First-principles data

Within RPA@r2SCAN, Ru₂GeO [R3m, No. 160] is found to have a formation energy of -0.1 eV per atom.

Ti2RhPtSi2 [P-6m2] was studied in DFT (PBEsol), where its elastic constant C33 equals 237.9 GPa, its elastic constant C44 equals 40.08 GPa, its Poisson's ratio (Hill average) equals 0.360, its longitudinal speed of sound in a polycrystal equals 5.665 km/s, its transverse speed of sound in a polycrystal equals 2.646 km/s and its elastic Debye temperature equals 367.8 K.

Experimentally, unstrained SnO (P4/nmm) has a volume of 17.46 Å³/atom (diffraction). Within r2SCAN+D3(BJ), alpha-SnO (uniaxial [110] strain of -1%) is found to have a volume of 17 Å³ per atom.

Be₄SO₃ [Amm2, No. 38] (biaxially strained by +2% in the (001) plane) was studied in r2SCAN meta-GGA, where its lattice constant a equals 2.953 Å, its lattice constant b equals 6.819 Å, its lattice constant c equals 7.270 Å, its density equals 2.634 g/cm³, its mean distance to the nearest neighbour equals 1.705 Å and its shortest distance from Be to its first shell of neighbours equals 1.602 Å.